First-principles data

Al6CoRu5 (space group P4/mmm) was studied in PBEsol, where its enthalpy of formation equals -0.62 eV atom⁻¹.
Within r2SCAN, WCuSe4 (space group P2/c) is found to have a lowest q = 0 optical phonon frequency ν_opt (minus sign if imaginary) of 43.36 1/cm.
ordered Ga1.5Al0.5PN (space group Amm2) was studied in PBEsol, where its calculated energy band gap equals 0.00 eV.
Within PET-OMat-S (machine-learned potential), MgRbAs (space group P4/nmm) is found to have a V/N of 29.6 Å³/atom.
Sc2SbO2 (space group I4/mmm) was studied in HSE06, where its V/N equals 16.5 Å³/atom.
scandium orthoarsenate (space group Cmmm) was studied in LDA, where its V/N equals 10.4 Å³/atom.
ordered Ti0.25Zr0.75Se0.25Te1.75 (space group Pm) was studied in r2SCAN+D3(BJ), where its V/N equals 29.2 Å³/atom.
SnSi5 (space group I-4m2) (at 3 GPa) was studied in r2SCAN, where its lattice parameter a equals 3.927 Å, its cell parameter along the c axis equals 16.75 Å, its ρ_calc equals 3.331 g/cm³, its average nearest-neighbor distance equals 2.381 Å, its shortest Si–neighbor distance in the first coordination shell equals 2.350 Å and its longest center-to-vertex distance in the Si coordination polyhedron equals 2.523 Å.
CdGe2I6 (space group C2/m) was studied in LDA, where its enthalpy of formation equals -0.74 eV atom⁻¹.
Within HSE06, YSrNO (space group P4/mmm) is found to have a calculated minimum direct band gap of 1.646 eV.
Within PBEsol, Hg4BeSe5 (space group I-4) (-1% biaxial strain in the (001) plane) is found to have a calculated energy band gap of 0.00 eV.
V2CrFe (space group Fm-3m) was studied in HSE06, where its calculated energy band gap equals 0.00 eV.
LaLu4AgS8 (space group R3m) was studied in PBEsol, where its enthalpy of formation equals -1.80 eV atom⁻¹.
Ti2Pt3 (space group C2/m) was studied in r2SCAN, where its enthalpy of formation equals -0.98 eV atom⁻¹.
AcLu3O6 (space group Cm) was studied in PBEsol, where its ρ_calc equals 10.09 g/cm³, its average nearest-neighbor distance equals 2.203 Å, its lattice parameter a equals 13.43 Å, its lattice parameter b equals 3.507 Å, its cell parameter along the c axis equals 6.649 Å and its angle between the a and c axes of the conventional cell equals 117.0 degrees.
Within DD-r2SCANH, Ca4Bi6O13 (space group Amm2) (at 10 GPa) is found to have a calculated minimum direct band gap of 3.412 eV. As measured, Ca4Bi6O13 (Amm2) at ambient pressure has a band gap of 2.82 eV (powder, diffuse reflectance).